Simulation summary

[PBE] rock-salt YSb [Fm-3m], (001) surface, 6.1 Å film (remark: doubtful: it includes the strain energy of another functional's geometry): surface energy σ = 0.53 J/m^2
[PBE] Co, (110)-cut slab, about 8 Å thick, with Ni for the outermost Co: magnetization M = 1.37 μ_B/atom
[PBE] TaAl12, (001) film, about 8 Å thick, with In for the outermost Al: average nearest-neighbor distance ⟨d_NN⟩ = 2.776 Å, thickness excluding van der Waals radii = 7.645 Å, substituent–host NN distance in the slab = 2.844 Å
[GFN1-xTB (tight binding)] cubic InGa₃N₄ [P4̄3m]: cell volume per atom = 13.8 A^3/atom
[PBE+D3(BJ)] InS [P63/mmc], sheet, 2 layers: valence band maximum below the vacuum level = 6.12 eV
[PBEsol] CoNiCu, (100)-cut slab, about 12 Å thick ({0001} on the underlying hexagonal axes): unit-cell parameter a = 2.450 Å, b-axis lattice constant = 4.302 Å, average nearest-neighbor distance ⟨d_NN⟩ = 2.427 Å, thickness excluding van der Waals radii = 10.18 Å
[PBEsol] rhombohedral In₃Al₄P₃As₄ [R3m], phosphorus-site germanium (site 3 of 3), 1 in 12: unit-cell parameter a = 4.079 Å, lattice parameter c = 69.98 Å, average distance from the dopant site to its 4 nearest neighbors = 2.535 Å, atomic volume change ΔΩ/Ω_0 = 0.389 %
[LDA] tetragonal KNaH₂ [P4/mmm], (110) surface plane, 12.8 Å film: valence band maximum below the vacuum level = 3.84 eV
[MACE-MPA-0+D3(BJ) (machine-learned potential)] trigonal Mo₄S₃Se₅ [P3m1], molybdenum-site scandium (site 2 of 4), 1 in 12: substitution energy E_sub = -0.68 eV
[EAM (force field)] orthorhombic Co₂Pd₃PtNi₂ [Amm2]: transverse elastic wave velocity in the polycrystal = 2.214 km/s, θ_D from the mean sound velocity = 315.5 K
[r2SCAN] Ag3SBr [R3], As substituting for S, 1 in 7: unit-cell parameter a = 6.781 Å, lattice parameter c = 8.450 Å, average distance from the dopant site to its 6 nearest neighbors = 2.578 Å, atomic volume change ΔΩ/Ω_0 = 0.312 %
[r2SCAN] monoclinic Sc₃In₂N₅ [C2/m]: electron effective mass m* = 0.57 m0
[PBE0@PBE] rhombohedral SnZnS₂ [R3m], two-dimensional crystal, 4 layers (remark: doubtful): valence band maximum below the vacuum level = 5.36 eV
[PBEsol] tetragonal CaZrAl₂Pb₂ [I4mm], (100) surface plane, 6.4 Å film: workfunction = 3.38 eV
[PBE] cubic Mg₂Sn, (111) surface plane, 3.9 Å film: average nearest-neighbor distance ⟨d_NN⟩ = 2.885 Å, film thickness (nucleus to nucleus) = 1.565 Å, shortest interatomic distance = 2.885 Å
[PBE] orthorhombic SnGeO₄ [Pmn2₁], neutral oxygen vacancy defect (next to 3 Sn), 24-atom cell: average nearest-neighbor outward relaxation at the defect site = -0.014 Å, largest displacement magnitude among host-lattice atoms = 0.143 Å
[PBE0@PBE] zinc-blende AlAs [F-43m], (110) surface, 6.1 Å film: theoretical direct gap E_g,dir = 1.908 eV; vs measured: bulk AlAs (F-43m): smallest direct gap 3.02 eV (at room temperature)
[HSE06] hexagonal HgZnSe₂ [P6₃mc], (101̄0) surface plane, 7.2 Å film: EA = 4.30 eV
[r2SCAN] MgNi4S8 [R-3m], Cu substituting for Ni (site 2 of 2), 1 in 8: density of states within about 0.4 eV of the Fermi energy = 0.470 states/eV per atom
[PBE] orthorhombic TiNiSi₂ [Pmn2₁]: cell volume per atom = 13.1 A^3/atom
[LDA] orthorhombic SrNiO₂ [Cmcm], (001) surface plane, 7.4 Å film: valence band maximum below the vacuum level = 3.22 eV
[AM05] body-centered cubic Sr, (311) surface plane, 5.1 Å film: workfunction = 1.16 eV; vs measured: Sr (fcc, Fm-3m): work function 2.74 eV (photoelectric)
[MACE-MPA-0+D3(BJ) (machine-learned potential)] monoclinic Bi₂Sb₂STe₅ [Pm] (remark: without LO-TO splitting): maximum zone-center phonon frequency (no LO-TO splitting) = 210 1/cm
[PBE+D3(BJ)] orthorhombic CsI₃ [Pnma], (001) surface plane, 10.1 Å film: theoretical E_gap = 1.84 eV; vs measured: bulk CsI3 (Pnma): band gap 1.79 eV (single crystal)
[PBEsol] L12 Pd₃Fe, (111) surface plane, 8.8 Å film: density of states within about 0.2 eV of the Fermi energy = 0.846 states/eV per atom, degree of spin polarisation around E_F = -46.08 %, largest on-site spin moment = 3.212 μB
[LDA] WC-type NbN [P-6m2], (11-20) surface, 10.3 Å film (remark: doubtful: it includes the strain energy of another functional's geometry): surface energy σ = 3.32 J/m^2
[HSE06@PBE] Y2GaAlO6 [R3], Hf substituting for Y (site 1 of 2), 1 in 8: theoretical max. energy gap near E_F = 5.032 eV, theoretical gap between the highest occupied and lowest unoccupied levels = 0.970 eV, total magnetic moment per cell = 1 μB, largest on-site spin moment = 0.280 μB
[r2SCAN] rhombohedral B₆O [R3̄m], oxygen-site nitrogen, 25% N: total magnetic moment per cell = 0.999 μB, largest on-site spin moment = 0.408 μB
[r2SCAN] MgC2 [I4/mmm], (001) surface, 16.9 Å film: EA = 4.64 eV
[PBEsol] SiSn [R-3m]: density of states within about 0.4 eV of the Fermi energy = 0.257 states/eV per atom
[PBE] NbW [Cmmm], (010) surface, 11.3 Å film: density of states within about 0.2 eV of the Fermi energy = 0.785 states/eV per atom
[WC] tetragonal HfTiC₂ [P4/mmm], (110) surface plane, 11.2 Å film: density of states within about 0.2 eV of the Fermi energy = 0.189 states/eV per atom